Ti4Pt4Ge3Si (Amm2), neutral Ti vacancy (site 2 of 3), 24-atom cell by r2SCAN meta-GGA => calculated largest energy gap near the Fermi level 0.547 eV, calculated energy of the lowest unoccupied state relative to the highest occupied state 0.000 eV
trigonal Hf2ZrSe6 (P-3m1, #164), neutral antisite Hf on the Zr sublattice, 36-atom simulation cell by HSE06@PBE => calculated largest energy gap near the Fermi level 0.924 eV, calculated energy of the lowest unoccupied state relative to the highest occupied state 0.924 eV
trigonal WMoS3Se (P3m1, #156) by HSE06 hybrid DFT => calculated largest energy gap near the Fermi level 1.345 eV, calculated energy of the lowest unoccupied state relative to the highest occupied state 1.345 eV
monoclinic MgCdZn2O4 (Pm, #6) by PBE+D3(BJ) => calculated largest energy gap near the Fermi level 0.776 eV, calculated energy of the lowest unoccupied state relative to the highest occupied state 0.776 eV
orthorhombic perovskite barium titanate, neutral native O interstitial, 30-atom simulation cell by GGA-PBEsol => calculated largest energy gap near the Fermi level 2.256 eV, calculated energy of the lowest unoccupied state relative to the highest occupied state 2.256 eV [measured: undoped BaTiO3 (P4mm): band gap 3.1 eV (powder, diffuse reflectance)]
rhombohedral CsRbI2 (R-3m, #166) by PBEsol0 => calculated largest energy gap near the Fermi level 5.424 eV, calculated energy of the lowest unoccupied state relative to the highest occupied state 5.424 eV
monoclinic GaAlO3 (C2/m, #12), In dopant on a Ga site, 1 in every 6 substituted by GGA-PBEsol => calculated largest energy gap near the Fermi level 3.129 eV, calculated energy of the lowest unoccupied state relative to the highest occupied state 3.129 eV [measured: GaAlO3 (alloy, R-3c): band gap 6.45 eV (film, XPS energy-loss onset)]
hexagonal In2SeS (P-6m2, #187), Zn dopant on an In site (next to 1 In and 3 S), 25% Zn doping by r²SCAN+D3(BJ) => calculated largest energy gap near the Fermi level 0.802 eV, calculated energy of the lowest unoccupied state relative to the highest occupied state 0.000 eV
orthorhombic BaSrHf2O6 (Cmmm, #65), neutral Hf vacancy, 30-atom simulation cell by GGA-PBE => calculated largest energy gap near the Fermi level 3.615 eV, calculated energy of the lowest unoccupied state relative to the highest occupied state 0.000 eV
monoclinic Mg4ZnS5 (C2/m, #12) by rSCAN => calculated largest energy gap near the Fermi level 2.398 eV, calculated energy of the lowest unoccupied state relative to the highest occupied state 2.398 eV
SnSiO4 (Cmmm), under +2% of biaxial strain in the (001) plane ({001} on the underlying tetragonal axes) by r2SCAN meta-GGA => calculated largest energy gap near the Fermi level 2.525 eV, calculated energy of the lowest unoccupied state relative to the highest occupied state 2.525 eV
defect chalcopyrite mercury gallium selenide by HSE06 hybrid DFT => calculated largest energy gap near the Fermi level 1.726 eV, calculated energy of the lowest unoccupied state relative to the highest occupied state 1.726 eV [measured: band gap 1.95 eV (300 K, unpolarized, optical absorption)]
Sr3P4 (Cc) by PBE0 => calculated largest energy gap near the Fermi level 2.271 eV, calculated energy of the lowest unoccupied state relative to the highest occupied state 2.271 eV
HfZrS4 (C2/m), Bi substituting for Zr, 25% Bi by r2SCAN meta-GGA => calculated largest energy gap near the Fermi level 1.125 eV, calculated energy of the lowest unoccupied state relative to the highest occupied state 0.000 eV
tetragonal BaZrO3 (barium zirconate) (I4/mcm, #140), N dopant on an O site (6-fold site), 16.7% N doping by PBE0 => calculated largest energy gap near the Fermi level 2.064 eV, calculated energy of the lowest unoccupied state relative to the highest occupied state 0.000 eV, net spin magnetic moment per cell 1 Bohr magnetons, maximum local spin moment 0.615 Bohr magnetons [measured: undoped BaZrO3 (cubic perovskite, Pm-3m): band gap 4.8 eV (powder, UV-visible spectroscopy)]
trigonal Sn3PtSe8 (P-3m1, #164) by HSEsol => calculated largest energy gap near the Fermi level 0.447 eV, calculated energy of the lowest unoccupied state relative to the highest occupied state 0.447 eV
monoclinic Ga5PAs4 (Cm, #8) by MS2 => calculated largest energy gap near the Fermi level 1.188 eV, calculated energy of the lowest unoccupied state relative to the highest occupied state 1.188 eV [measured: GaP0.2As0.8 (alloy, F-43m): band gap 1.67 eV (polycrystal, 1e+17 carriers per cm³, 300 K, direct, electroreflectance)]
β-NaS (P63/mmc) by PBE+D3(BJ) => calculated largest energy gap near the Fermi level 1.286 eV, calculated energy of the lowest unoccupied state relative to the highest occupied state 1.286 eV
Mo2SSe3 (P-6m2) by GFN1-xTB (tight binding) (remark: doubtful: it relaxed to a cell whose proportions differ from the given one's by over 8%) => calculated largest energy gap near the Fermi level 0.332 eV, calculated energy of the lowest unoccupied state relative to the highest occupied state 0.332 eV
ZrSn2S6, P dopant on a S site (next to 1 Sn and 2 Zr) in a sheet, 5.56% P doping by r2SCAN meta-GGA => calculated largest energy gap near the Fermi level 0.813 eV, calculated energy of the lowest unoccupied state relative to the highest occupied state 0.000 eV
orthorhombic Sn3GeO8 (Pmmm, #47) by HSE06@PBE => calculated largest energy gap near the Fermi level 2.535 eV, calculated energy of the lowest unoccupied state relative to the highest occupied state 2.535 eV
trigonal In3GaSe3S (P3m1, #156), As dopant on a S site, ε_biaxial = -3%, strain plane (0001) in the ordered-cell basis, doping level 1/4 by r²SCANh => calculated largest energy gap near the Fermi level 1.304 eV, calculated energy of the lowest unoccupied state relative to the highest occupied state 0.000 eV
monoclinic Pb5S4Se (C2/m, #12) by HSE06 hybrid DFT => calculated largest energy gap near the Fermi level 0.928 eV, calculated energy of the lowest unoccupied state relative to the highest occupied state 0.928 eV
rhombohedral B2CSe (R3m, #160), neutral Se vacancy, 28-atom simulation cell by HSE06 hybrid DFT => calculated largest energy gap near the Fermi level 2.296 eV, calculated energy of the lowest unoccupied state relative to the highest occupied state 2.296 eV
rhombohedral ReAg2Cl6 (R-3, #148) by GGA-PBEsol => calculated largest energy gap near the Fermi level 0.586 eV, calculated energy of the lowest unoccupied state relative to the highest occupied state 0.586 eV
LuScB2S6 (R-3) by r2SCAN meta-GGA => calculated largest energy gap near the Fermi level 1.989 eV, calculated energy of the lowest unoccupied state relative to the highest occupied state 1.989 eV
Zn2SeTe (P3m1), Al substituting for Zn (next to 1 Se and 3 Te), 25% Al by r2SCAN meta-GGA => calculated largest energy gap near the Fermi level 0.811 eV, calculated energy of the lowest unoccupied state relative to the highest occupied state 0.000 eV [measured: undoped ZnSe0.5Te0.5 (alloy, F-43m): band gap 2.12 eV]
21R-SiC (R3m), N substituting for C (site 5 of 7), 4.76% N by PBE+D4 => calculated largest energy gap near the Fermi level 1.559 eV, calculated energy of the lowest unoccupied state relative to the highest occupied state 0.000 eV [measured: undoped SiC (21R, R3m): band gap 2.86 eV (4.2 K, indirect, exciton gap (exciton binding energy not added))]
monoclinic Al2PCl2Br (P2/m, #10) by HSE06@PBE => calculated largest energy gap near the Fermi level 2.738 eV, calculated energy of the lowest unoccupied state relative to the highest occupied state 2.738 eV
orthorhombic YAlO3 (yttrium orthoaluminate) (Imma, #74) by HSE06@PBE => calculated largest energy gap near the Fermi level 6.299 eV, calculated energy of the lowest unoccupied state relative to the highest occupied state 6.299 eV
monoclinic HfZr2TiO8 (Cm, #8), neutral O vacancy (site 7 of 8), 36-atom simulation cell by GGA-PBEsol => calculated largest energy gap near the Fermi level 2.821 eV, calculated energy of the lowest unoccupied state relative to the highest occupied state 0.035 eV
trigonal W2S2SeTe (P3m1, #156) by PBE0@PBE => calculated largest energy gap near the Fermi level 1.655 eV, calculated energy of the lowest unoccupied state relative to the highest occupied state 1.655 eV